{"formula": "Ca2TeO5", "sg": "C2/c", "xc": "r²SCAN", "rms displacement along one axis at 298 K (Ca) [Å]": 0.081, "rms displacement along one axis at 298 K (Te) [Å]": 0.058, "rms displacement along one axis at 298 K (O) [Å]": 0.087}
{"formula": "BaYSe2F", "sg": "P4/mmm", "xc": "r²SCAN+rVV10", "isochoric specific heat at 298 K [J/(g K)]": 0.293}
{"formula": "Zn(NO3)2 (zinc nitrate)", "sg": "R-3", "case": "electron transport", "xc": "HSE06 with spin–orbit coupling", "remark": "The electrons are so heavy that they may hop rather than move in bands, which the calculation assumes", "highest power factor over relaxation time (300 K) [×10¹⁰ W/(m K² s)]": 8.4, "highest power factor over relaxation time (600 K) [×10¹⁰ W/(m K² s)]": 9.1, "highest power factor over relaxation time (900 K) [×10¹⁰ W/(m K² s)]": 9.4}
{"formula": "BaCdAs2O7", "sg": "P-1", "case": "T = 300 K", "xc": "r²SCAN", "frequency below which heat is carried (50%) [cm-1]": 41, "frequency below which heat is carried (90%) [cm-1]": 183}
{"formula": "Rb2PdC2", "sg": "P-3m1", "case": "holes", "xc": "HSE06 with spin–orbit coupling", "Seebeck coefficient at 300 K (doping 1e+18 per cm³) [μV/K]": 717, "Seebeck coefficient at 300 K (doping 1e+19 per cm³) [μV/K]": 519, "Seebeck coefficient at 300 K (doping 1e+20 per cm³) [μV/K]": 319, "Seebeck coefficient at 300 K (doping 1e+21 per cm³) [μV/K]": 114}
{"formula": "Li2CeP2", "sg": "P-3m1", "xc": "r²SCAN", "rms displacement along one axis at 298 K (Li) [Å]": 0.122, "rms displacement along one axis at 298 K (Ce) [Å]": 0.076, "rms displacement along one axis at 298 K (P) [Å]": 0.086}
{"formula": "KHoW2O8 (potassium holmium double tungstate)", "sg": "C2/c", "case": "T = 600 K", "xc": "r²SCAN", "lattice thermal conductivity (a) [W/(m K)]": 1.5, "lattice thermal conductivity (b) [W/(m K)]": 1.2, "lattice thermal conductivity (c) [W/(m K)]": 2.0}
{"formula": "KTl(CN)4", "sg": "I41/a", "xc": "r²SCAN", "vibrational free energy (50 K) [meV/atom]": 84, "vibrational free energy (100 K) [meV/atom]": 79, "vibrational free energy (200 K) [meV/atom]": 61, "vibrational free energy (298 K) [meV/atom]": 33, "vibrational free energy (600 K) [meV/atom]": -88, "vibrational free energy (1000 K) [meV/atom]": -301}
{"formula": "LiMnSb", "sg": "P4/nmm", "xc": "r²SCAN", "rms displacement at 298 K (Li, c) [Å]": 0.146, "rms displacement at 298 K (Li, perpendicular to c) [Å]": 0.146, "rms displacement at 298 K (Mn, c) [Å]": 0.117, "rms displacement at 298 K (Mn, perpendicular to c) [Å]": 0.110, "rms displacement at 298 K (Sb, c) [Å]": 0.105, "rms displacement at 298 K (Sb, perpendicular to c) [Å]": 0.104}
{"formula": "FeIn2AlO6", "sg": "R3", "case": "at 300 K", "xc": "r²SCAN+U", "frequency below which heat is carried (50%) [cm-1]": 69, "frequency below which heat is carried (90%) [cm-1]": 126}
{"formula": "Dy2Ti2O7", "sg": "Fd-3m", "xc": "r²SCAN", "strongest Raman line [cm-1]": 313, "strongest Raman line percent of area": 62, "strongest Raman line efficiency [×10⁻⁹ per cm per sr]": 630, "total Raman efficiency [×10⁻⁹ per cm per sr]": 1000, "mean electronic permittivity": 5.42, "measured": "electronic permittivity 5 (parameter of oscillator fit to infrared reflectivity)"}
{"formula": "EuHfS3", "sg": "Pnma", "case": "T = 600 K", "xc": "r²SCAN", "cubic forces at classical thermal displacements percent of harmonic": 26, "four phonon percent of heat carrying phonons scattering": 21, "tunnelling percent of conductivity": 20}
{"formula": "Mn3Cr3O8", "sg": "C2/m", "xc": "r²SCAN+U", "remark": "without LO-TO splitting", "top optical phonon [cm⁻¹]": 661}
{"formula": "Ca4MgSe5", "sg": "R-3m", "case": "holes", "xc": "HSE06 with spin–orbit coupling", "Seebeck coefficient at 600 K (doping 1e+18 per cm³) [μV/K]": 565, "Seebeck coefficient at 600 K (doping 1e+19 per cm³) [μV/K]": 369, "Seebeck coefficient at 600 K (doping 1e+20 per cm³) [μV/K]": 184, "Seebeck coefficient at 600 K (doping 1e+21 per cm³) [μV/K]": 66}
{"formula": "BiSe2 (bismuth diselenide)", "sg": "C2/m", "xc": "r²SCAN and r²SCAN+rVV10", "static permittivity": 53.7}
{"formula": "AlCrSe3", "sg": "Pnma", "xc": "r²SCAN", "rms displacement along one axis at 298 K (Al) [Å]": 0.104, "rms displacement along one axis at 298 K (Cr) [Å]": 0.091, "rms displacement along one axis at 298 K (Se) [Å]": 0.099}